Task: estimate the r2SCAN, harmonic result for TaIrSn (space group P42/mmc).
Answer: lowest zone-center optical phonon frequency from r2SCAN (imaginary modes shown as negative) 23 cm-1, ω_max(Γ) (r2SCAN, no LO-TO splitting) 232 cm-1, minimum r2SCAN phonon frequency at cell-doubling zone-boundary points (negative if imaginary) 11 cm-1, softest unstable phonon frequency calculated with the r2SCAN functional (negative, or 0 if there is none) 0 cm-1, highest phonon frequency calculated with r2SCAN 232 cm-1 and first moment of the normalized r2SCAN phonon density of states 153 cm-1

Q: What does r2SCAN give for TaPd3Au4 (space group P4mm)?
A: The mass per unit volume is 16.28 g/cc, the cohesive energy per atom is 4.43 eV atom⁻¹ and the electronic DOS g(E_F) is 0.893 per eV per atom.

Q: What does r2SCAN give for the (001) surface of TiVGe (space group P4/nmm)?
A: The work function is 3.4 eV.

Q: What does r2SCAN give for Cs2CaBeCl6 (space group Fm-3m)?
A: The volume is 26 Å³ per atom.

Q: What does r2SCAN give for Li4FeCoN2 (space group P-3m1)?
A: The mass per unit volume is 3.25 g/cc, the energy relative to competing phases is 79 meV per atom, the cohesive energy per atom is 3.53 eV atom⁻¹ and the electronic DOS g(E_F) is 0.05 per eV per atom.

Q: What does r2SCAN give for ScHf2IrGeAs (space group Pmmn)?
A: The compression modulus is 132 GPa.

Task: estimate the r2SCAN result for GdVO4 (space group I41/amd).
Answer: compression modulus 134 GPa
In the lab, GdVO4 (I41/amd) shows a bulk modulus of 114.6 GPa (powder, ultrasonic measurements).

Task: estimate the PBEsol result for WRh (space group Pmma).
Answer: enthalpy of formation -0.2 eV atom⁻¹

Q: What does PBEsol give for the (11-20) surface of ScCuSb (space group P63mc)?
A: The work function is 4.1 eV.

Task: estimate the r2SCAN+U result for V2Mo3O12 (space group Pbcn).
Answer: magnetic moment per atom 0.0 μB/atom

Task: estimate the r2SCAN+U+rVV10 result for HfV3OF17 (space group Pc).
Answer: area-normalized exfoliation energy 17.9 meV Å⁻²

Task: estimate the r2SCAN+U result for YCu3Ti4O12 (space group Im-3).
Answer: calculated band-gap energy 0.0 eV

Task: estimate the r2SCAN+U result for rock-salt MnO (space group Fm-3m).
Answer: compression modulus 161 GPa
Measurements on it find a bulk modulus of 149.22 GPa (rock salt, 280 K, isothermal, pulse ultrasonics).

Task: estimate the r2SCAN result for Ni3In4 (space group C2/m).
Answer: volume 18 Å³ per atom

Q: What does r2SCAN give for Hf4Co7Sn4 (space group P-43m)?
A: The mass per unit volume is 11.23 g/cc, the energy relative to competing phases is 19 meV per atom, the cohesive energy per atom is 5.14 eV atom⁻¹ and the electronic DOS g(E_F) is 0.38 per eV per atom.

Q: What does r2SCAN give for Hf2O(AsO4)2 (space group C2/m)?
A: The volume is 14 Å³ per atom.

Task: estimate the r2SCAN+U result for Ni3Co2O6 (space group C2/m).
Answer: maximum magnetic moment on an individual atom 1.64 Bohr magnetons, magnetization 0.00 T and E(lowest non-FM order) − E(FM) -38 meV per magnetic atom

Task: estimate the DD-RSH-CAM with spin-orbit coupling result for (NH4)3CsSn4F12 (space group P1).
Answer: calculated band-gap energy 6.2 eV

Q: What does HSE06 give for Li2VCl6 (space group R-3)?
A: The calculated band-gap energy is 2.2 eV.

Task: estimate the r2SCAN result for ReNi2 (space group Immm).
Answer: magnetic moment per atom 0.0 μB/atom

Q: What does HSE06 give for NaAgMgSiO4 (space group Pc)?
A: The calculated band-gap energy is 3.4 eV.

Task: estimate the r2SCAN result for In2Ti4N5 (space group P-3m1).
Answer: volume 12 Å³ per atom

Task: estimate the r2SCAN result for Mn5Ge2 (space group Ibam).
Answer: volume 15 Å³ per atom

Q: What does HSE06 give for Mg3B2N4 (space group P42/nnm)?
A: The volume is 15 Å³ per atom.

Q: What does r2SCAN+rVV10 give for the (111) surface of Th3Tl5 (space group Cmcm)?
A: The γ_surf is 1.1 J m⁻².

Task: estimate the r2SCAN result for La2ThScNi4 (space group Pm).
Answer: mass per unit volume 8.04 g/cc, energy relative to competing phases 41 meV per atom, cohesive energy per atom 4.88 eV atom⁻¹ and electronic DOS g(E_F) 0.66 per eV per atom

Task: estimate the r2SCAN result for the (10-17) surface of La2NS (space group R-3m).
Answer: work function 2.2 eV

Q: What does r2SCAN give for the (110) surface of LiMgRhSn (space group F-43m) (remark: on (110), nearest to Rh)?
A: The dissociative adsorption barrier of gas-phase H2 (r2SCAN) is 0.1 eV and the E_TS for H2 dissociation in r2SCAN is 0.10 eV.

Q: What does r2SCAN give for orthorhombic PbZrO3?
A: The volume is 14 Å³ per atom.
Measurements on it find a volume of 14.27 Å³/atom (100 K, diffraction).

Task: estimate the r2SCAN result for the (221) surface of Ba4Pt3Si20 (space group Pm-3n).
Answer: γ_surf 1.0 J m⁻²

Task: estimate the a hybrid's calculation of manganese's light (HSE06 ΔSCF on r2SCAN+U's structure, scaled to measurement) result for Li2ZnF4 (space group Fd-3m).
Answer: E_em(Mn²⁺) 2.52 eV

Task: estimate the HSE06 result for CsIr(SO4)2 (space group C2/m).
Answer: calculated fundamental gap including spin–orbit effects 3.71 eV and energy relative to competing phases -28 meV per atom